Simulation summary

| formula | symmetry | system | theory | remark | result | measured |
|---|---|---|---|---|---|---|
| C₄H₁₆Cl₄FeN₂ | P2₁/c, no. 14 | under 1 GPa | SevenNet-l3i5+D3(BJ) (machine-learned potential) | - | average volume per atom 10.1 A^3/atom | C4H16Cl4FeN2 (P21/c) at ambient pressure: volume = 11.92 Å³/atom (173 K, diffraction) |
| Hg2Zn5S5Se2 | R3m | +0.8% biaxial strain in the (0001) plane | DFT-HSE06 | - | average volume per atom 22.7 A^3/atom | - |
| FeCuBr₂I₂ | P1, no. 1 | (010) plane strained biaxially by +1% | SCAN0 | doubtful: the step to a band edge, which was taken from another method's bands, may not hold here | computed band-gap energy 2.90 eV | - |
| Ge₂S₃H₂ | R3̄, no. 148 | under 6 GPa | rev-vdW-DF2 | - | average volume per atom 16.5 A^3/atom | - |